Calculated properties

formula, space group, case, method, remark, result, measured
magnesium cobalt antimonide (MgCoSb2), "R-3m, rhombohedral", -, r2SCAN+rVV10, -, theoretical density 6.48 g/cm^3; energy above the lowest-energy combination of other phases 240 meV per atom; cohesive energy Ec 3.13 eV per atom; density of states at the Fermi level 0.43 per eV per atom, -
strontium ruthenium sulfide (SrRu2S5), "P-1, triclinic", -, DFT-r2SCAN, -, theoretical density 5.20 g/cm^3; energy above the lowest-energy combination of other phases 221 meV per atom; cohesive energy Ec 4.57 eV per atom, -
Cu2AlS3, Cc, -, DFT-r2SCAN, -, shear modulus μ 30 GPa; tensile modulus 81 GPa, -
cadmium beryllium oxide (CdBe2O3), "R-3c, rhombohedral", -, DFT-r2SCAN, -, theoretical density 4.12 g/cm^3; energy above the lowest-energy combination of other phases 233 meV per atom; cohesive energy Ec 5.04 eV per atom, -
In2WO7, "Pna21, orthorhombic", -, r2SCAN+rVV10, -, atomic volume 11.2 Å^3/atom, -
Na2Ca4Ni3ScO12, C2, -, DFT-r2SCAN, -, atomic volume 11.3 Å^3/atom, -
Ba2WPN5, Pnma, -, DFT-r2SCAN, -, net magnetic moment μ 0.00 Bohr magnetons per atom, -
Cr6CoGa3 intermetallic, "P4/mmm, tetragonal", -, BEEF-vdW, -, theoretical density 7.44 g/cm^3; energy above the lowest-energy combination of other phases 69 meV per atom; density of states at the Fermi level 0.37 per eV per atom, -
ThHf2Fe9 intermetallic, "R3m, rhombohedral", -, DFT-r2SCAN, -, formation energy -0.06 eV per atom, -
HgBrF2, P21/c, start: r²SCAN, derived from DFT (r2SCAN), -, starting DFT (r2SCAN) gap for G0W0 1.00 eV, -
mercury tin arsenide (HgSnAs2), "R-3m, rhombohedral", -, r2SCAN+rVV10, -, atomic volume 22.6 Å^3/atom, -
Ru4CrSc3Hg6Ba2O24, "R-3, rhombohedral", -, r2SCAN+rVV10, -, net magnetic moment μ 0.07 Bohr magnetons per atom, -
strontium carbonate, "P63/m, hexagonal", -, DFT-r2SCAN, -, atomic volume 16.7 Å^3/atom, SrCO3 (Pnma): volume 12.95 Å³/atom (diffraction)
yttrium chromium zirconium oxide (Y2CrZrO6), "P21/c, monoclinic", -, DFT-r2SCAN, not an altermagnet, spin polarisation of the current along its most favourable direction 0.00 %; maximum altermagnetic splitting ΔE_max 0.00 eV; avg. altermagnetic splitting ΔE_avg 0.000 eV, -
Co6RhPt intermetallic, "P-6m2, hexagonal", -, PBEsol+DMFT at 600 K with a fixed double counting, -, magnetic-ion PDOS normalized to the total DOS at the poorer DMFT gap edge (0 when the gap is absent or determined by a wide band) 0.00 %, -
gallium zirconium oxide (GaZrO4), "P21/c, monoclinic", -, DFT-r2SCAN, -, atomic volume 11.9 Å^3/atom, -
Sr3WCr2MnCu2, Cmcm, -, DFT-r2SCAN, -, atomic volume 25.8 Å^3/atom, -
Sn2GeO4, "I4/mcm, tetragonal", -, r2SCAN+rVV10, -, atomic volume 15.0 Å^3/atom, -
ErFeZn2, P-1, -, DFT-r2SCAN, -, atomic volume 17.4 Å^3/atom, -
CuFeInO4, Cm, -, r2SCAN+U, -, shear modulus μ 52 GPa; tensile modulus 142 GPa, -
FePd6Au intermetallic, "C2/m, monoclinic", (112) surface, DFT-r2SCAN, -, workfunction 5.04 eV, -
palladium hafnium oxide (Pd2HfO6), "P-3m1, trigonal", -, DFT-r2SCAN, -, theoretical density 7.32 g/cm^3; energy above the lowest-energy combination of other phases 130 meV per atom; cohesive energy Ec 4.95 eV per atom, -
low-temperature phase manganese bismuth, "P63/mmc, hexagonal", -, DFT-r2SCAN, -, theoretical density 9.01 g/cm^3; energy above the lowest-energy combination of other phases -45 meV per atom; cohesive energy Ec 2.80 eV per atom; density of states at the Fermi level 0.38 per eV per atom, density 8.8 g/cm³ (hexagonal)
scandium tin oxide (Sc2SnO5), "P-1, triclinic", -, r2SCAN+rVV10, -, formation energy -3.13 eV per atom, -
RbPbBi, Pnma, -, DFT-r2SCAN, -, net magnetic moment μ 0.00 Bohr magnetons per atom, -
gadolinium zirconium oxide (GdZrO4), "P-1, triclinic", -, DFT-r2SCAN, the magnetic order is undecided, maximum on-site magnetic moment 6.84 μ_B; net magnetization 0.31 T; energy gain of the FM state over the most stable alternative spin configuration -1 meV per magnetic atom, -
lithium copper sulfide (LiCuS), "F-43m, cubic", -, r2SCAN+rVV10, -, formation energy -0.83 eV per atom, -
Fe3RuAl8, P42/mnm, -, DFT-r2SCAN, -, atomic volume 12.9 Å^3/atom, -
Hg2MnF6, C2/m, -, r2SCAN+U+rVV10, -, theoretical density 6.88 g/cm^3; energy above the lowest-energy combination of other phases 100 meV per atom; density of states at the Fermi level 0.12 per eV per atom, -
NbCo2As3, P-6m2, no spin, r2SCAN+rVV10, -, atomic volume 14.8 Å^3/atom, -
barium zinc zirconium sulfide (Ba2ZnZrS5), "Cmcm, orthorhombic", -, DFT-r2SCAN, -, computed minimum vertical gap between the valence and conduction bands 1.20 eV, -
Y2VTe5, R-3m, -, r2SCAN+rVV10, the magnetic order is undecided, maximum on-site magnetic moment 1.93 μ_B; net magnetization 0.07 T; absolute DOS spin polarization at EF 44 %; energy gain of the FM state over the most stable alternative spin configuration 0.0 meV per magnetic atom, -